Computed values

Calculations on zirconium nickel gold silicide (ZrNiAuSi2) (I-4m2, No. 119) with r²SCAN+rVV10 yield a V/N of 15.1 Å³ per atom.
Calculations on alpha-germanium telluride with GGA-PBEsol yield a V/N of 26.2 Å³ per atom. Measurements on GeTe (Fm-3m) find a volume of 26.81 Å³/atom (diffraction).